First-principles data

compound & space group & functional & result & expt. \\
\hline
hexagonal Mn3Fe2Si3 & P63/mcm & r2SCAN & site magnetic moment (max.) 3.20 μ_B; saturation magnetic polarisation Js 1.54 T; absolute DOS spin polarization at EF 21 %; energy by which FM order is favored over the best competing order 18 meV per magnetic atom & - \\
hexagonal Ta2Ni3Ga(11-22) surface & P63/mmc & r2SCAN & work function Φ 4.51 eV & - \\
alpha-Sc & - & r2SCAN & mean atomic volume 24.9 A^3/atom & volume 25.00 Å³/atom (diffraction) \\
anatase-type ZrO2(100) surface & I41/amd & r2SCAN & surface formation energy 1.07 J/m^2 & ZrO2 (monoclinic, P21/c): mean surface energy 3.4 J/m² (surface enthalpy, anhydrous surface, averaged over facets, calorimetry on nanoparticles) \\
hexagonal Nb3AlC2(10-11) surface & P63/mmc & r2SCAN & surface formation energy 2.36 J/m^2 & - \\
tetragonal Ag2MgSiSe4 & I-42m & r2SCAN & incompressibility 54 GPa & - \\
trigonal CaSiTeO6 & P312 & r2SCAN & computed Eg^dir 4.61 eV & - \\
Hg2CdZnS4 & I-42m & DD-RSH-CAM with spin-orbit coupling & computed difference between the lowest direct and fundamental band gaps (E_dir − Eg) in DD-RSH-CAM 0.00 eV & - \\